DFT results

| formula | space group | case | method | result | experiment |
|---|---|---|---|---|---|
| monoclinic IrBi2 | #14 | - | DFT-PBE | ρ 13.15 g/cc; energy above the convex hull of competing phases 9 meV per atom; cohesive energy per atom 4.14 eV atom⁻¹; electronic density of states at the Fermi level N(EF) 0.13 per eV per atom | - |
| Ca2NiMnO6 | R3 | element: Li | r2SCAN+U | average binding energy of interstitial Li 3.37 eV atom⁻¹; average Li insertion potential vs. Li metal 3.37 V; volumetric strain ΔV/V0 due to filling with Li 3.4 %; E_hull of the Li-filled phase (that phase excluded from the hull) 93 meV per atom; V_avg for Li intercalation 3.37 V | - |
| orthorhombic NaMnFeF8 | #44 | - | DFT-PBE | ρ 3.23 g/cc; energy above the convex hull of competing phases 88 meV per atom; cohesive energy per atom 4.06 eV atom⁻¹ | - |
| cubic LiGaSn | #216 | - | DFT-PBE | V/N 23 Å³/atom | - |
| double perovskite Bi2FeCrO6 | - | - | r2SCAN+U | calculated minimum direct band gap 1.85 eV | Bi2FeCrO6 (alloy, R3c): band gap = 2.7 eV (film, optical transmission) |
| InSe | I4/mmm | - | DFT (r2SCAN) | V/N 25 Å³/atom | - |
| triclinic CuMn2F6 | #2 | - | r2SCAN+U | largest atomic magnetic moment 4.22 Bohr magnetons; magnetic polarization J 1.00 T; energy change from FM to the most stable non-FM ordering -34 meV per magnetic atom | - |
| KNiPO4·H2O | Pmn21 | - | r2SCAN+U | largest atomic magnetic moment 1.71 Bohr magnetons; magnetic polarization J 0.00 T; energy change from FM to the most stable non-FM ordering -3 meV per magnetic atom | - |
| orthorhombic KCuThS3 | #63 | - | r2SCAN+rVV10 | ρ 4.88 g/cc; energy above the convex hull of competing phases -19 meV per atom; cohesive energy per atom 5.12 eV atom⁻¹ | - |
| Mn2CoZnC | P4/mmm | - | DFT (r2SCAN) | ρ 6.93 g/cc; cohesive energy per atom 4.11 eV atom⁻¹; electronic density of states at the Fermi level N(EF) 0.57 per eV per atom | - |
| monoclinic LiLaO2 | #14 | compare: mixture | RPBE | electronic band gap from the Hammer–Hansen–Nørskov (RPBE) functional 3.88 eV | - |
| BiCoIrO6 | P312 | - | DFT (r2SCAN) | ρ 8.57 g/cc; energy above the convex hull of competing phases 15 meV per atom; cohesive energy per atom 4.53 eV atom⁻¹ | - |